Computed values

Formula; Symmetry; Case; Functional; Remark; Result; experimental value
rhombohedral BaTiO3; R3m; -3.6% uniaxial strain along [1-100], other dimensions held; DFT-PBE; -; "mean nearest-neighbour distance 2.054 Å; minimum distance from O to its nearest neighbors 1.872 Å; longest O bond length in the first coordination shell 1.896 Å"; -
tetragonal Li2BiNbO6; #83; -; DFT (LDA); -; electronic DOS in a window of about ±0.2 eV centered on the Fermi energy 0.021 states/eV per atom; -
monoclinic Sc4In3YN8; #6; biaxially strained by -1.6% in the (001) plane; DFT-r2SCAN; -; average volume per atom 12.0 Å^3/atom; -
Al2PAs; P3m1; +1.5% uniaxial strain along [11-20]; PET-OMat-S (machine-learned potential); -; "strain energy 1.664 meV/atom; σ_uniaxial (tensile > 0) 1.613 GPa"; -
tetragonal ordered Ti0.5Zr0.5N; #123; -; revPBE; -; calculated energy band gap 0.00 eV; -
trigonal HfZrTaO6; #164; P-3m1-ordered, unlike-pair fraction 33%; DFT-PBE; doubtful; electronic DOS in a window of about ±0.4 eV centered on the Fermi energy 0.462 states/eV per atom; -
PtCu; P4/mmm; -; DFT-PBEsol; doubtful; electronic DOS in a window of about ±0.2 eV centered on the Fermi energy 0.886 states/eV per atom; -
ZrVMnOs; F-43m; -; PET-OMat-S (machine-learned potential); -; average volume per atom 14.9 Å^3/atom; -
orthorhombic Al4O5; #63; external pressure of 7.5 GPa; HSE06@PBE; -; calculated direct band gap 1.605 eV; -
ZrGeO4; P-4m2; -; rigid-ion Morse (force field); -; minimum optical phonon frequency ω_min at the Γ point (imaginary modes negative) -164.0 cm^-1; -
cubic K2SeBr6; #225; biaxially strained by +1% in the (001) plane; DFT-PBEsol; -; effective mass of electrons 0.31 m_0; -
rhombohedral H3Cu2O3I; #166; -; rSCAN; -; "electronic DOS in a window of about ±0.4 eV centered on the Fermi energy 0.274 states/eV per atom; spin polarization near the Fermi level -79.67 %; maximum local spin moment 0.647 μB"; -
tetragonal PtCu3Al4; #123; biaxially strained by +1.5% in the (001) plane; DFT-PBEsol; -; "electronic DOS in a window of about ±0.2 eV centered on the Fermi energy 0.262 states/eV per atom; average of the two in-plane principal stresses (tension taken as positive) 1.812 GPa"; -
orthorhombic ScTi3N4; #65; -; DFT-PBEsol; -; electronic DOS in a window of about ±0.2 eV centered on the Fermi energy 0.372 states/eV per atom; -
1T-HfS2; #164; biaxially strained by -3% in the (0001) plane, cell otherwise fixed; DFT (LDA); -; calculated energy band gap 0.41 eV; unstrained HfS2 (1T, CdI2-type, P-3m1): band gap 1.99 eV (300 K, optical absorption)
rhombohedral Sc2O3; #160; ε = +2.4% along [11-20], all other strain components zero; DFT-PBEsol; doubtful; effective mass of electrons 0.90 m_0; -
Heusler MnCo2Ga; Fm-3m; -; PET-OMat-S (machine-learned potential); -; "v_L (polycrystal) 6.179 km/s; shear sound speed (polycrystalline) 3.406 km/s; Debye temperature from elastic constants 500.5 K"; Debye temperature 360 K (L21 full Heusler, single crystal, calorimetric, specific heat)
tetragonal Ca2SnPCl3; #123; -; PET-MAD-S 1.6 (machine-learned potential); -; minimum optical phonon frequency ω_min at the Γ point (imaginary modes negative) -83.10 cm^-1; -
rhombohedral AgPO3; #160; -; rev-vdW-DF2; -; hole effective mass (harmonic mean over directions) 2.630 m_0; -
orthorhombic CoNiGe2; #26; -; DFT-r2SCAN; -; "unit-cell edge length a 3.398 Å; lattice constant b 5.901 Å; c 5.220 Å; calculated density 8.341 g/cm3; mean nearest-neighbour distance 2.318 Å"; -
Fe2CoPt5Ni2; P4mm; -1% biaxial strain in the (100) plane; EAM (force field); -; "strain energy 2.143 meV/atom; average of the two in-plane principal stresses (tension taken as positive) -2.689 GPa"; -
tetragonal NbAg2; #139; external pressure of 9 GPa; r²SCAN+SOC; -; "electronic DOS in a window of about ±0.2 eV centered on the Fermi energy 0.607 states/eV per atom; mean Fermi speed 6.051 10⁵ m/s"; -
Cu5Hg; P3m1; -; PET-OMAD-S (machine-learned potential); without LO-TO splitting; highest phonon wavenumber at q = 0 (without LO–TO splitting) 251 cm^-1; -
Al6Sb5As; Pm; -; DFT (LDA); -; hole effective mass (harmonic mean over directions) 0.177 m_0; -